| Compound | Space group | System | Functional | Result | measured |
|---|---|---|---|---|---|
| delafossite PdCoO2 | R-3m | +1.2% shear strain between [11-20] and [1-100] | r2SCAN meta-GGA | density of electronic states g(E) within roughly 0.2 eV on either side of the Fermi level 0.127 states/eV per atom; unscreened plasma energy averaged over polarisation directions 3.767 eV; ρ × λ (directional average) 23.25 10⁻¹⁶ Ω m²; strain energy Es 0.430 meV/atom; shear stress component 1.185 GPa | unstrained PdCoO2 (R-3m): plasma energy = 4.13 eV (in the basal plane, Drude-Lorentz fit to infrared conductivity) |
| tetragonal CuHf4Ni | P4/mmm, No. 123 | - | PBEsol+SOC | density of electronic states g(E) within roughly 0.2 eV on either side of the Fermi level 0.637 states/eV per atom | - |